First-principles data

We ran rVV10 on Ag<sub>2</sub>P<sub>2</sub>O<sub>7</sub> (space group #12) (+3.38% shear strain between [001] and [010]) and found that its DOS near E<sub>F</sub> (about ±0.4 eV) is 0.316 states/eV per atom.
Measurements on unstrained In2CdO4 (Fd-3m) find a volume of 13.75 Å³/atom (diffraction). We ran SOGGA11 on spinel In<sub>2</sub>CdO<sub>4</sub> (-1.2% biaxial strain in the (111) plane) and found that its average volume per atom is 14.5 Å³/atom.